B1 NbC by DFT (PBE) → atomic volume 11.3 Å3/atom; vs expt.: volume 11.16 Å³/atom (diffraction)
defect chalcopyrite Ga2HgSe4, (110) biaxial strain, ε = -2% by r2SCAN meta-GGA → atomic volume 25.5 Å3/atom
ordered Sn0.25Ge0.75 [P-3m1] by DFT-LDA → atomic volume 24.5 Å3/atom
SnTi2Sr3O9 [P4/mmm], [100] axis strained uniaxially by -1.2% by rigid-ion Morse (force field) → atomic volume 12.5 Å3/atom
Nb3AsP2 [Cm], Cm order with 42% unlike pairs by DFT (PBEsol) → heat of formation -0.99 eV per atom
monoclinic HfO2, (001) biaxial strain, ε = +1.2% by r2SCAN+rVV10 → electron effective mass 1.41 mₑ
TaCuCo2 [P4/mmm] by WC (remark: doubtful: it includes the strain energy of another functional's geometry) → heat of formation -0.15 eV per atom
PbSrCl4 [R-3m] by DFT (PBE) → bulk modulus B 35 GPa
KVTe2 [R3m] by SevenNet-0 (machine-learned potential) → heat of formation -0.66 eV per atom
TaBiCs4F12 [P-3m1], [1-100] axis strained uniaxially by -2% by DFT (PBE) → atomic volume 23.5 Å3/atom
trigonal Te [P3_221], under biaxial strain of +1.6% in the (0001) plane, other dimensions fixed by PET-MAD-S 1.6+D3(BJ) (machine-learned potential) → E_strained − E_unstrained 2.241 meV per atom, mean in-plane normal stress in the tension-positive convention 0.609 GPa
NbVCa2O6 [P2_1/m] by r2SCAN meta-GGA → largest on-site spin moment 1.730 μB
ZnPbSe2 [R-3m] by DFT (PBEsol) → elastic stiffness coefficient c33 104.4 GPa, elastic stiffness coefficient c44 29.71 GPa, Poisson's ratio (Voigt–Reuss–Hill average) 0.342, longitudinal sound velocity vl (polycrystalline) 3.547 km s⁻¹, aggregate shear-wave velocity VS 1.740 km s⁻¹, Debye temperature (elastic) 204.7 K
ordered Ge0.75Si0.25 [R3m] by GW (G0W0@PBE) → calculated minimum vertical band gap 1.034 eV
SnBi [Cmce], -0.75% uniaxial strain along [010] by DFT (PBE) → lattice parameter a 11.37 angstrom, b lattice parameter 6.435 angstrom, lattice constant c 6.596 angstrom, crystal density 9.017 g/cm3, average nearest-neighbor distance 3.229 angstrom, shortest bond length from Sn to its first coordination sphere 3.124 angstrom
BiSn2ScO6 [Imm2] by DFT (PBE) (remark: doubtful: the gap is so narrow that the bands may be inverted) → electron effective mass 0.62 mₑ